Simulation summary

| compound | space group | system | measured | theory | remark | result |
|---|---|---|---|---|---|---|
| AuFeF6 | R-3 | - | - | LDA | - | magnetic moment 0.38 μB/atom |
| KSeO2F | P21/m | +1.6% uniaxial strain along [100], other dimensions held | - | MN15 | - | theoretical band gap 7.20 eV |
| β-platinum(IV) oxide | Pnnm | - | - | AM05 | - | V/N 10.8 Å3/atom |
| ordered Ge0.125Si0.875C | R3m | - | - | r²SCAN | - | min. optical phonon freq. at Γ (imag. as negative) 99.97 cm^-1; average lattice thermal conductivity at 300 K 223.4 W m⁻¹ K⁻¹; in-plane (⊥ c) lattice thermal conductivity at 300 K 279.0 W m⁻¹ K⁻¹; κph ∥ c at 300 K 112.2 W m⁻¹ K⁻¹; directionally averaged lattice thermal conductivity at 300 K without isotope scattering 276.8 W m⁻¹ K⁻¹ |
| Tl2Ga2In3P7 | R3m | - | - | HSE | - | ΔHf -0.21 eV/atom |
| IrBa2 | P6_3mc | - | - | PET-OMat-S (machine-learned potential) | - | ΔHf -0.06 eV/atom |
| CdLiFrTeSe | C222_1 | - | - | HSE | - | theoretical band gap 2.32 eV |
| Hg3SSe2 | I-4m2 | - | - | GGA-PBEsol | - | ΔHf -0.20 eV/atom |
| PdCaF5 | C2/c | - | - | r²SCAN | - | length of lattice vector a 9.208 Å; lattice parameter b 6.383 Å; c lattice constant 8.159 Å; ρ_calc 3.735 g/cm³; avg. NN distance rNN 2.009 Å; interaxial angle β in the conventional cell 116.4 deg |
| hcp Ru | P63/mmc | - | bulk modulus 320.8 GPa (298 K, isothermal) | LDA | - | incompressibility 369 GPa |
| vacancy-ordered double perovskite Cs2TeBr6 | Fm-3m | - | - | GLLB-SC | - | theoretical smallest direct gap 3.710 eV |
| Si5C3 | I-42m | - | - | PET-OMat-S+D3(BJ) (machine-learned potential) | - | V/N 12.3 Å3/atom |
| ZnBeCd2S3Se | Pm | - | - | r²SCAN | - | ρ_calc 4.557 g/cm³; avg. NN distance rNN 2.306 Å; length of lattice vector a 6.896 Å; lattice parameter b 3.874 Å; c lattice constant 6.943 Å; interaxial angle β in the conventional cell 111.3 deg |
| AgRbCs2F4 | Immm | - | - | LDA | - | ΔHf -2.38 eV/atom |
| ordered IrNiGe0.5Si0.5 | P4mm | - | - | r²SCAN | - | near-Fermi-level density of states (DOS, window half-width ≈ 0.2 eV) 0.840 states/eV per atom |
| ordered Ga0.75Al0.25P0.25As0.75 | R3m | +2.4% biaxial strain in the (11-20) plane | - | r²SCAN | - | V/N 23.0 Å3/atom |
| GaN (gallium(III) nitride) | - | +3% shear strain between [0001] and [1-100] | - | r²SCAN | - | avg. NN distance rNN 1.945 Å; minimum first-shell distance around Ga 1.944 Å; longest center-to-vertex distance in the Ga coordination polyhedron 1.956 Å |
| InCsS2 | I-4m2 | - | - | GGA-PBEsol | - | isotropically averaged refractive index n(λ → ∞) 2.274 |
| W2TaSi6 | C222 | - | - | GGA-PBEsol | - | bulk resistivity at room temperature 36.2 μΩ-cm |
| ordered In0.75Al0.25As | P3m1 | +1.5% biaxial strain in the (0001) plane | - | PET-OMAD-S (machine-learned potential) | - | E(ε) − E(0) 4.256 meV per atom; ⟨σ∥⟩ (tension positive) 1.664 GPa |
| NiAs-type aluminum arsenide | - | -2.4% biaxial strain in the (0001) plane | - | HSE | - | min. optical phonon freq. at Γ (imag. as negative) 162.8 cm^-1 |
| CdBr3 | C2 | - | - | WC | without LO-TO splitting | ω_max(Γ) 205 cm^-1 |
| Ta3V3CN2 | P3m1 | - | - | PET-OMAD-S (machine-learned potential) | - | arithmetic mean of the Voigt and Reuss shear moduli 97.59 GPa; VRH-averaged elastic modulus E 257.9 GPa; elastic tensor component C11 419.1 GPa; elastic tensor component C12 131.0 GPa; elastic tensor component C13 166.3 GPa; elastic tensor component C33 404.1 GPa |
| GeRu2O6 | P-31m | on the lattice of PbRu2O6 | - | HSE | without LO-TO splitting | ω_max(Γ) 592 cm^-1 |
| BiRbSeTe | R3m | - | - | RPA@r2SCAN | - | ΔHf -0.78 eV/atom |
| AlN | P63/mmc | - | AlN (F-43m): smallest direct gap 5.93 eV (film, spectroscopic ellipsometry) | HSE | - | theoretical smallest direct gap 6.769 eV |
| I2Cl | P1 | - | - | DD-r2SCANH | - | theoretical band gap 2.71 eV |
| Pd3PtW2 | Pmm2 | - | - | HISS | - | V/N 14.7 Å3/atom |
| ordered BaSn0.25Ge0.75O3 | P1 | - | - | r²SCAN | - | V/N 17.4 Å3/atom |
| VB (vanadium monoboride) | I4_1/amd | - | VB (Cmcm): formation enthalpy -138.49 kJ/mol (298 K) | GGA-PBEsol | - | ΔHf -0.90 eV/atom |
| ordered Ga0.5Al0.5As | P2/m | - | - | TASK | - | theoretical smallest direct gap 0.698 eV |
| Hf2N2Se | P6_3/mmc | +0.75% biaxial strain in the (0001) plane | - | r²SCAN | - | E(ε) − E(0) 1.857 meV per atom; ⟨σ∥⟩ (tension positive) 2.624 GPa |